Simulation summary

According to DFT-HSE06, Nb$_{2}$VN$_{3}$ (space group Cm) (remark: doubtful: it includes the strain energy of another functional's geometry) has an energy of formation of -1.25 eV/atom.
According to mBEEF, RhTi$_{2}$ (space group I4/mmm) (-1% uniaxial strain along [001]) has a density of states within about 0.2 eV of the Fermi level of 0.428 states/eV per atom, a mean Fermi velocity of 4.247 10⁵ m/s, an energy relative to the unstrained cell of 1.324 meV/atom and a uniaxial stress, positive in tension of -2.174 GPa.
According to TASK, ordered ZnS$_{0.5}$Te$_{0.5}$ (space group I$\bar{4}$2d) has a calculated band gap of 2.92 eV. Experimentally, ZnS0.5Te0.5 (alloy) has a band gap of 2.36 eV.
According to DFT-PBEsol, Al$_{3}$Ni$_{2}$IrY$_{3}$ (space group P$\bar{6}$2m) has a bulk modulus of 107 GPa.
According to DFT-r2SCAN, HfGe$_{2}$ (space group Fddd) has a volume of 17.6 Å³/atom. In the lab, HfGe2 (Cmcm) shows a volume of 18.03 Å³/atom (diffraction).
According to DFT-PBEsol, FeMn$_{2}$Ti$_{3}$ (space group P4/mmm) (+3% biaxial strain in the (001) plane) has a density of states within about 0.2 eV of the Fermi level of 0.813 states/eV per atom, a spin polarisation near the Fermi level of -43.96 %, a largest spin moment on one atom of 0.861 μB, an energy relative to the unstrained cell of 25.62 meV/atom and a mean in-plane stress, positive in tension of 10.48 GPa.
According to DFT-HSE06, IrPbNaH$_{6}$ (space group F$\bar{4}$3m) has a calculated band gap of 2.95 eV.
At the DFT-r2SCAN level, Ga$_{2}$BaSeSTe$_{2}$ (space group Ama2) (remark: doubtful: two programs disagree under PBEsol) shows a mean distance from S to its 2 nearest neighbours of 2.308 Å.
According to DFT-r2SCAN, eta-AuSn4 (space group Ccce) (+1.6% biaxial strain in the (001) plane) (remark: without LO-TO splitting) has a top optical phonon of 130 cm-1.
According to DFT-r2SCAN, ordered Cd$_{0.25}$Zn$_{0.75}$S$_{0.5}$Se$_{0.5}$ (space group P3m1) has a calculated smallest direct gap of 1.826 eV.
At the DFT-PBEsol level, ordered Mg$_{0.75}$Cd$_{0.25}$O (space group R$\bar{3}$m) shows a shear modulus (Hill average) of 90.05 GPa, a Young's modulus (Hill average) of 225.7 GPa, an elastic constant C11 of 278.0 GPa, an elastic constant C12 of 87.06 GPa and an elastic constant C13 of 82.84 GPa.
According to DFT-PBEsol, Pb$_{4}$CaSe$_{3}$S$_{2}$ (space group Cm) (remark: doubtful) has a hole mass (harmonic mean over directions) of 0.325 m_e.
At the AM05 level, NbN (space group Cm) (on the lattice of WN) shows a calculated band gap of 0.00 eV. In the lab, unstrained NbN (phase not stated) shows a band gap of 0 eV (a metal, no gap).
According to PET-OMat-S (machine-learned potential), GeTe2 (space group I-42d) (remark: doubtful: it relaxed to a cell whose proportions differ from the given one's by over 8%) has a volume of 37.1 Å³/atom.
At the DFT-r2SCAN level, Na2LiMoF6 (space group Fm-3m) shows a lowest optical phonon at the zone centre (negative if imaginary) of -136.8 cm⁻¹.
At the optB86b-vdW level, Sc$_{2}$As (space group P4/nmm) shows a volume of 19.6 Å³/atom.
According to HISS, VSb2 (space group I4/mcm) (-1% biaxial strain in the (110) plane) has a volume of 19.0 Å³/atom. As measured, unstrained VSb2 (I4/mcm) has a volume of 20.18 Å³/atom (293 K, diffraction).
At the PET-OMat-S (machine-learned potential) level, AlCu$_{4}$Mg$_{3}$ (space group P4/mmm) (remark: without LO-TO splitting) shows a top optical phonon of 283 cm-1.
According to DFT-HSE06, MgZnCdSe2Te (space group Cm) has a highest zone-centre vibration of the computed cell of 311.5 cm⁻¹ and an energy of mixing from MgZn2Se2Te and MgCd2Se2Te in the P3m1 structure of 0.778 meV/atom.
At the SOGGA11 level, Ta$_{3}$CN$_{2}$ (space group Cm) shows an energy of formation of -1.00 eV/atom.
According to TM, L10 CoPt (space group P4/mmm) (+2% uniaxial strain along [001], other dimensions held) has a calculated band gap of 0.00 eV. Experimentally, unstrained CoPt (phase not stated) has a band gap of 0 eV (metallic, no gap).
According to PBEsol+D3(BJ)-ATM, BiNaRbKF$_{6}$ (space group F$\bar{4}$3m) has a hole mass (harmonic mean over directions) of 5.194 m_e.
At the DFT-PBEsol level, ordered WNi$_{3}$Mg$_{0.5}$Zn$_{1.5}$ (space group I4mm) shows a density of states within about 0.4 eV of the Fermi level of 0.527 states/eV per atom, a shear modulus (Hill average) of 87.61 GPa, a Young's modulus (Hill average) of 226.2 GPa, a highest zone-centre vibration of the computed cell of 337.1 cm⁻¹, an energy of mixing from WNi3Zn2 and WNi3Mg2 in the P4/mmm structure of -9.166 meV/atom and a Poisson's ratio (Hill average) of 0.291.
According to DFT-PBEsol, ordered Zn$_{0.25}$Cd$_{0.75}$S$_{0.5}$Se$_{0.5}$ (space group R3m) has a calculated band gap of 0.00 eV.
At the DFT-r2SCAN level, Ag$_{2}$Sc$_{3}$Mg (space group P4/mmm) shows a lowest optical phonon at the zone centre (negative if imaginary) of 73.68 cm⁻¹.
According to vdW-DF3-opt1, Zr$_{2}$PSe$_{2}$ (space group C2/m) has a density of states within about 0.4 eV of the Fermi level of 0.332 states/eV per atom.
According to rVV10, TiAs$_{2}$O$_{6}$ClF (space group P3) (remark: doubtful: it relaxed to a cell whose proportions differ from the given one's by over 8%) has a hole mass (harmonic mean over directions) of 6.781 m_e, a shear modulus (Hill average) of 18.73 GPa, a Young's modulus (Hill average) of 42.97 GPa, a highest zone-centre vibration of the computed cell of 873.0 cm⁻¹, an energy of mixing from TiAs2O6F2 and TiAs2O6Cl2 in the P-3 structure of 0.315 meV/atom and a Poisson's ratio (Hill average) of 0.147.
At the DFT-PBEsol level, In2SbTe (space group P4/mmm) shows a density of states within about 0.2 eV of the Fermi level of 0.365 states/eV per atom and a mean Fermi velocity of 9.520 10⁵ m/s.
According to PET-OMAD-S (machine-learned potential), HfCuBiS$_{4}$ (space group Imma) has a volume of 21.3 Å³/atom.
According to DFT-PBEsol, AlRuTi$_{4}$C$_{2}$ (space group P$\bar{6}$m2) has an energy of formation of -0.68 eV/atom.
At the DFT-HSE06 level, AlZnNi$_{3}$Sr (space group P2/m) shows an energy of formation of -0.24 eV/atom.
According to MS0, NbRb$_{2}$CsSe$_{3}$Te (space group Cm) has a calculated smallest direct gap of 2.161 eV.